{"compound": "trigonal AgRuF6", "space_group": "No. 163", "system": "Fe(Ru) defect, on 1 of 6 sublattice sites", "method": "HSE06", "calculated max. energy gap near E_F [eV]": 0.986, "calculated electronic gap between occupied and empty levels [eV]": 0.986, "net spin magnetic moment per cell [μB]": 18, "largest on-site spin moment [μB]": 3.378}
{"compound": "delta-Ni2Al3", "system": "Hg(Al) defect (11-fold site), on 1 of 18 sublattice sites", "method": "r2SCAN", "substitution energy E_sub [eV]": 1.77}
{"compound": "tetragonal WO3", "space_group": "P4/ncc", "system": "Ag substituting for W, 1 in 8", "method": "PBEsol", "cell length a [Å]": 5.300, "c lattice constant [Å]": 7.681, "avg. dopant–NN distance (5 neighbors) [Å]": 1.987, "volume change per atom [%]": -0.509}
{"compound": "TiPt2Cu", "space_group": "P4/mmm", "system": "(110) surface, 9.1 Å film", "method": "HSE06", "density of states N(E) averaged over approximately E_F ± 0.2 eV [states/eV per atom]": 0.286}
{"compound": "Sr2Rh4CuSb3", "space_group": "P-4m2", "system": "neutral Kr interstitial, 30-atom cell, from the pure elements", "method": "PET-OMat-S (machine-learned potential)", "formation energy [eV]": 4.51}
{"compound": "B1 PbS", "system": "Cu(Pb) defect, x_Cu = 6.25%", "method": "r2SCAN+rVV10", "cell length a [Å]": 5.909, "avg. dopant–NN distance (6 neighbors) [Å]": 2.790, "volume change per atom [%]": -1.650}
{"compound": "Sr2Cu2ZnO2Se2", "space_group": "I4/mmm", "system": "(100) surface, 4.0 Å film", "method": "r2SCAN", "calculated minimum direct band gap [eV]": 0.346, "measured": "bulk Sr2Cu2ZnO2Se2 (I4/mmm): band gap = 2.16 eV (powder, diffuse reflectance)"}
{"compound": "cubic Fe2TiSi", "space_group": "No. 225", "method": "HSE06", "calculated band gap [eV]": 1.93, "measured": "Fe2TiSi (full Heusler L2_1, Fm-3m): band gap = 0.4 eV (film, 300 K, optical absorption)"}
{"compound": "stannite SnZnCu2S4", "system": "Se(Zn) defect, on 1 of 4 sublattice sites", "method": "r2SCAN", "substitution energy E_sub [eV]": 3.68}
{"compound": "tetragonal Cu2BaP2", "space_group": "No. 139", "system": "(100) face, d_slab = 7.9 Å", "method": "r2SCAN", "workfunction [eV]": 3.66}
{"compound": "tetragonal ReSSe", "space_group": "No. 119", "system": "Br(S) defect, on 1 of 8 sublattice sites", "method": "MS2", "calculated max. energy gap near E_F [eV]": 0.427, "calculated electronic gap between occupied and empty levels [eV]": 0.000, "measured": "undoped ReSSe (alloy, P-1): optical gap = 1.39 eV (exciton peak in optical absorption)"}
{"compound": "cubic Rh6Ti2B", "space_group": "No. 225", "system": "(111) face, d_slab = 18.0 Å", "method": "SCAN+rVV10", "calculated band gap [eV]": 0.00}